First-principles data

At the sX-LDA level, tetragonal AuRuTa (I4mm, no. 107) shows a computed band gap of 0.00 eV.
According to HISS, the (110) surface of Fe2CoPtB2 (Fmm2) (3.7 Å film) has a computed band gap of 0.00 eV.
At the SCAN+rVV10 level, Rh3Sn (Pm-3m) shows a computed band gap of 0.00 eV.
At the HISS level, cubic VKCl$_{6}$ (110) (F$\bar{4}$3m, no. 216) (6.8 Å film) shows a computed band gap of 2.57 eV.
According to r2SCAN, the (11-20) surface of Fe4Ni3 (R3m) (4.9 Å film) has a computed band gap of 0.00 eV.
At the HSE06 level, tetragonal Cu$_{2}$MoTi$_{5}$ (I4/mmm, no. 139) shows a computed band gap of 0.00 eV.
At the HSE06 level, rhombohedral SnCd$_{4}$S$_{4}$Se (11$\bar{2}$0) (R3m, no. 160) (3.9 Å film) shows a computed band gap of 2.98 eV.
According to HISS+SOC, α-Li2IrO3 (C2/m) has a computed band gap of 1.95 eV. In experiments on it, the band gap is 0.34 eV (optical conductivity onset).
According to HSE06, monoclinic InPt$_{2}$SrSb (010) (P2$_{1}$/m, no. 11) (9.0 Å film) has a computed band gap of 0.00 eV.
According to LDA, tetragonal Sn$_{2}$Au$_{2}$Ba (100) (P4/nmm, no. 129) (4.8 Å film) has a computed band gap of 0.00 eV.
According to BLYP, rhombohedral Cu$_{6}$Au$_{5}$Ag$_{4}$ (R3, no. 146) has a computed band gap of 0.00 eV.
At the HSE03 level, rhombohedral Hf$_{2}$CSe (11$\bar{2}$0) (R3m, no. 160) (8.4 Å film) shows a computed band gap of 0.00 eV.
At the HSE06 level, rhombohedral CuPdO$_{2}$ (R$\bar{3}$m, no. 166) shows a computed band gap of 0.00 eV.
At the HSE12s level, the (100) surface of LaAuAl (Imm2) (6.9 Å film) shows a computed band gap of 0.00 eV.
According to mBEEF, a sheet of trigonal PtLi$_{2}$Br$_{6}$ (P$\bar{3}$1m, no. 162) (2 layers) has a computed band gap of 2.37 eV.
According to DSH, monoclinic MoBiN$_{3}$ (C2/c, no. 15) has a computed band gap of 1.20 eV.
According to PBEsol, a (11-20) film of Mn2ZnC (about 8 Å thick (on the ordered crystal's own axes), with Cr for the outermost Mn) has a computed band gap of 0.00 eV.
At the HSE06 level, the (010) surface of Sr2Ir2Sn (C2/c) (9.1 Å film) shows a computed band gap of 0.00 eV.
According to r2SCAN, Mg6Ga5Al (Immm) has a computed band gap of 0.00 eV.
According to HSE06, a (100) film of Pd$_{8}$MnV$_{2}$ (about 13 Å thick (on the ordered crystal's own axes), with Ag for the outermost Pd) has a computed band gap of 0.00 eV.
According to HISS, tetragonal Pt$_{3}$Mg$_{5}$ (101) (I4/mcm, no. 140) (11.7 Å film) has a computed band gap of 0.00 eV.
At the PBEsol level, monoclinic Li$_{3}$Cs$_{2}$At$_{5}$ (010) (C2/m, no. 12) (7.2 Å film) shows a computed band gap of 2.86 eV.
At the HSEsol level, cubic CoCaLiH$_{6}$ (110) (F$\bar{4}$3m, no. 216) (7.1 Å film) shows a computed band gap of 4.24 eV.
According to HSE06, monoclinic Zn$_{3}$SSe$_{2}$ (Cc, no. 9) has a computed band gap of 2.63 eV.
According to r2SCAN, tetragonal Al$_{3}$NiMn$_{2}$ (101) (P4/mmm, no. 123) (8.0 Å film) has a computed band gap of 0.00 eV.
According to HSE06, tetragonal In$_{5}$Ni$_{2}$Zr (100) (I4/mmm, no. 139) (4.3 Å film) has a computed band gap of 0.00 eV.
At the r2SCAN+rVV10 level, rhombohedral HfSn$_{2}$SiO$_{6}$ (R3, no. 146) shows a computed band gap of 2.27 eV.
According to optB88-vdW, Rb4CaCdSn2 (C2/m) has a computed band gap of 0.00 eV.
According to HSE06, tetragonal BiLa$_{2}$Te (110) (I4$_{1}$/amd, no. 141) (9.2 Å film) has a computed band gap of 0.00 eV.
At the HISS level, a (001) film of ZrIn2 (about 14 Å thick, with Zn for the outermost In) shows a computed band gap of 0.00 eV.
At the mBEEF level, orthorhombic RuNb$_{3}$ (010) (Cmcm, no. 63) (9.0 Å film) shows a computed band gap of 0.00 eV.
At the PBEsol level, monoclinic SnCd$_{2}$Se$_{3}$S (Cm, no. 8) shows a computed band gap of 1.01 eV.